## Ta2Mo2CN3 in P3m1
DFT-PBEsol results
lattice constant a: 2.900 Å
lattice constant c: 11.40 Å

## MnBi2Te4 in R-3m
PBE+D3(BJ) results
remark: not the ground state
volume: 30.5 Å³ per atom
experimental value: volume = 31.69 Å³/atom (diffraction)

## Sc2Ge2Te5 in P-3m1, neutral Te on the Ge site (Te_Ge), 36-atom cell
rev-vdW-DF2 results
remark: doubtful: the moment doesn't fit the electron count, so bands are partly filled on this k-mesh
net spin moment of the cell: 1.744 μB
largest spin moment on one atom: 0.378 μB

## Ni3Sn4 in C2/m
DFT (r2SCAN) results
volume: 17.8 Å³ per atom
experimental value: volume = 17.86 Å³/atom (diffraction)

## Mg2CdZn3O6(10-10) slab in P31m, 5.0 Å film
DFT-PBEsol results
mean distance to the nearest neighbour: 1.920 Å
distance between the film's outermost nuclei: 3.655 Å
shortest distance between two atoms: 1.861 Å

## CoCu4 in C2/m, (100) surface, 3.6 Å film
DFT-PBEsol results
net magnetic moment: 0.38 μB per atom

## InPbI3 in Cmcm
DFT-PBE results
volume: 43.0 Å³ per atom

## KYS2 in R-3m
DFT (r2SCAN) results
lattice constant a: 4.043 Å
lattice constant c: 21.95 Å
density: 3.081 g/cm³
mean distance to the nearest neighbour: 2.872 Å
shortest distance between two atoms: 2.766 Å
experimental value: a = 4.022 Å (α-NaFeO2 type, X-ray diffraction)

## SiO2 (silica), (0001)-oriented film, about 9 Å thick
WC results
ionization potential: 8.40 eV

## BaFe2PAs in I4mm, (100) surface, 5.8 Å film
DFT-PBE results
remark: doubtful
mean distance to the nearest neighbour: 2.426 Å
distance between the film's outermost nuclei: 4.304 Å
shortest distance between two atoms: 2.113 Å

## NaNbO3 (sodium niobate) in R3c, (11-20) facet, 8.1 Å film
DFT-PBE results
ionization potential: 7.13 eV

## AlCu(11-20) slab in R-3m, 8.3 Å film
DFT-PBE results
work function: 4.46 eV

## Fe3Sn in Fm-3m, neutral Fe vacancy (next to 4 Fe and 4 Sn), 32-atom cell
DFT-PBEsol results
mean outward shift of the defect site's first shell of neighbours: -0.083 Å
largest shift of a host atom: 0.210 Å

## hexagonal-diamond Ge in P63/mmc, (11-20) surface, 4.1 Å film, hydrogen-capped
SCAN results
electron affinity: 2.69 eV

## ZnTiO3 (zinc metatitanate) in Pna21, (010) facet, 5.1 Å film
PBE+U results
electron affinity: 3.23 eV

## ordered Mg0.5Cd0.5Cl2 in P2/c, free-standing 2D crystal, 1 layer
PBE0@PBE results
electron affinity: 2.84 eV

## PdAu2(001) slab in I4/mmm, 5.9 Å film
DFT-PBE results
work function: 5.13 eV

## CSi5 in P-6m2
GFN1-xTB (tight binding) results
density of states within about 0.4 eV of the Fermi level: 0.141 states/eV per atom

## vacancy-ordered double perovskite cesium hexachlorostannate(110) slab, 7.3 Å film
vdW-DF-cx results
ionization potential: 7.09 eV

## Ge4SSeTe2 in Pm, neutral Te vacancy (V_Te) (site 1 of 2), 32-atom cell
HSE06@PBE results
calculated widest gap near the Fermi level: 0.722 eV
calculated gap between filled and empty levels: 0.722 eV

## InGaAlSb3 in P3m1
PET-MAD-S 1.6 (machine-learned potential) results
volume: 31.1 Å³ per atom

## Li4AlTaO6(010) slab in Amm2, 5.2 Å film
DFT-PBEsol results
electron affinity: 1.99 eV

## 4H-ZnS in P63mc, (11-20) surface, 7.6 Å film
DFT-PBEsol results
mean distance to the nearest neighbour: 2.260 Å
distance between the film's outermost nuclei: 6.023 Å
shortest distance between two atoms: 2.237 Å

## ordered MgSe0.4Te0.6(100) slab in C2/m, 18.3 Å film
DFT-PBE results
electron affinity: 3.98 eV

## CuAgBr2 in P-4m2
vdW-DF-cx results
calculated band gap: 0.68 eV

## HfSeTe in P3m1, free-standing 2D crystal, 2 layers
PBE+D3(BJ) results
mean distance to the nearest neighbour: 2.737 Å
height between the outermost atoms: 9.774 Å
mean spacing of the layers: 6.396 Å

## FeSi-type ruthenium monosilicide in P213, neutral Ru vacancy (V_Ru), 32-atom cell, Si-rich
LAK results
remark: doubtful: it includes the strain energy of another functional's geometry
formation energy: 0.50 eV

## Ag2InGaSe4 in I-4, neutral Se vacancy (V_Se), 32-atom cell, from the pure elements
DFT-PBEsol results
formation energy: 2.12 eV

## ordered Ta0.75Nb0.25S2 in P-3m1, free-standing 2D crystal, 2 layers
r2SCAN+SOC results
remark: doubtful
density of states within about 0.2 eV of the Fermi level: 0.488 states/eV per atom

## beta-Zr2N2S, neutral N vacancy (V_N), 30-atom cell, from the pure elements
MACE-MPA-0 (machine-learned potential) results
formation energy: 3.14 eV

## HfZrO4 in Pmmn, (010) surface, 3.5 Å film
DFT (LDA) results
mean distance to the nearest neighbour: 1.970 Å
distance between the film's outermost nuclei: 1.887 Å
shortest distance between two atoms: 1.960 Å

## TaMoN2 in P3, neutral Mo vacancy (site 2 of 3), 36-atom cell
DFT (r2SCAN) results
density of states within about 0.4 eV of the Fermi level: 0.328 states/eV per atom